Simulation summary

| crystal | space group | measured | theory | result |
|---|---|---|---|---|
| Cu2ScGaO4 | P312 | - | PBE | mass density 5.197 g/cm3; average nearest-neighbour interatomic distance 1.910 angstrom; unit-cell parameter a 5.423 angstrom; c-axis lattice parameter 11.51 angstrom |
| chalcopyrite-type ZnSiP₂ | - | density = 3.35 g/cm³ (298 K, pycnometry), a = 5.4, c = 10.44 Å | PBE | mass density 3.336 g/cm3; average nearest-neighbour interatomic distance 2.299 angstrom; unit-cell parameter a 5.419 angstrom; c-axis lattice parameter 10.54 angstrom; average of the 4 shortest interatomic distances from the Si site 2.272 angstrom |